DFT results

formula & symmetry & system & functional & remark & result & lab value \\
\hline
Cu2Co3O8 & C2/m & - & DFT (r2SCAN) & - & ΔH$_{f}$ -1.0 eV per atom & - \\
scandium plutonium oxide (Sc$_{6}$PuO$_{12}$) & R$\bar{3}$ & - & DFT (r2SCAN) & the magnetic order is undecided & highest magnetic moment on any atom 2.01 Bohr magnetons; J$_{s}$ 0.10 T; energy change from FM to the most stable non-FM ordering 0.0 meV per magnetic atom & - \\
cesium cadmium phosphide (CsCdP) & P$\bar{6}$m2 & - & DFT (r2SCAN) & - & net spin moment 0.0 μB/atom & - \\
BaNpO3 & Pnma & - & DFT (r2SCAN) & - & mass density 8.23 g/cm³; energy relative to the most stable decomposition products -89 meV per atom; cohesive energy E$_{c}$ 6.42 eV per atom & - \\
LaMnO$_{6}$Sb & P312 & - & a test of r²SCAN+U's magnetic order (no splitting calculated) & - & average altermagnetic splitting ⟨ΔE⟩ from HSE06 0.000 eV & - \\
MgIn$_{2}$S$_{4}$ (magnesium indium sulfide) & I$\bar{4}$ & - & an optimally tuned hybrid (PBE-based, with a spin-orbit correction) & - & offset of the lowest direct gap above the band gap, calculated with the optimally tuned hybrid 0.00 eV & - \\
potassium barium arsenide (K$_{4}$BaAs$_{2}$) & P$\bar{4}$m2 & - & DFT-PBE & - & mass density 2.93 g/cm³; energy relative to the most stable decomposition products 175 meV per atom; cohesive energy E$_{c}$ 1.96 eV per atom & - \\
CaCu5-type Co$_{5}$Y & - & transition: Curie & PBE linear response, mean field & - & linear-response mean-field estimate of the Curie point 1467 K & - \\
sodium gold telluride (NaAuTe) & P6$_{3}$/mmc & - & HSEsol & - & average volume per atom 26 Å³ per atom & volume = 25.54 Å³/atom (diffraction) \\
potassium copper fluoride (K$_{7}$CuF$_{9}$) & R3m & - & DFT (r2SCAN) & - & ΔH$_{f}$ -2.7 eV per atom & - \\
HfNiGa & P-62m & - & DFT (r2SCAN) & - & rigidity modulus 93 GPa; tensile modulus 234 GPa & - \\
sodium beryllium nitride (Na$_{4}$BeN$_{2}$) & R$\bar{3}$m & - & hybrid DFT (HSE06) & - & computed minimum vertical gap between the valence and conduction bands 1.34 eV & - \\
YScS3 & Pnma & - & HSEsol & - & average volume per atom 21 Å³ per atom & - \\
needle-like strontium hafnium selenide & - & - & hybrid DFT (HSE06) & - & computed minimum vertical gap between the valence and conduction bands 0.89 eV; computed E$_{g}$ (with SOC) 0.82 eV & - \\
cobalt iridium germanide (CoIrGe$_{2}$) & Pmn2$_{1}$ & - & DFT (r2SCAN) & - & highest magnetic moment on any atom 0.93 Bohr magnetons; modulus of the electron spin polarization P(E$_{F}$) 0.0 % & - \\
Cs-Cr-Sn-Bi compound CsCrSnBi$_{2}$ & Pm & - & DFT (r2SCAN) & - & net spin moment 0.0 μB/atom & - \\
iron molybdenum oxide (Fe$_{7}$MoO$_{12}$) & C2/m & - & r²SCAN+U & - & ΔH$_{f}$ -1.7 eV per atom & - \\
cesium cobalt selenide (CsCoSe$_{2}$) & Immm & - & r²SCAN+rVV10 & - & computed minimum vertical gap between the valence and conduction bands 0.29 eV & - \\
CsRbTeF6 & P3 & - & r²SCAN0 & - & computed minimum vertical gap between the valence and conduction bands 7.60 eV; computed E$_{g}$ (with SOC) 7.26 eV; mass density 4.57 g/cm³; energy relative to the most stable decomposition products 14 meV per atom & - \\
Au$_{3}$BiBr$_{2}$O$_{2}$ & C2/m & - & r²SCAN+rVV10 & - & mass density 9.59 g/cm³; energy relative to the most stable decomposition products 208 meV per atom; cohesive energy E$_{c}$ 3.17 eV per atom & - \\
RaZrS3 & Pm-3m & - & r²SCAN+rVV10 & - & mass density 5.36 g/cm³; energy relative to the most stable decomposition products 6 meV per atom; cohesive energy E$_{c}$ 5.50 eV per atom & - \\
I$_{8}$La$_{8}$Sb$_{3}$ & P$\bar{3}$m1 & - & DFT (r2SCAN) & - & net spin moment 0.0 μB/atom & - \\
Na-Au-In compound Na$_{2}$Au$_{3}$In & Pmna & - & DFT (r2SCAN) & - & average volume per atom 21 Å³ per atom & - \\
potassium copper beryllium chloride (K$_{2}$CuBeCl$_{6}$) & P2$_{1}$/m & - & r²SCAN+rVV10 & - & ΔH$_{f}$ -1.7 eV per atom & - \\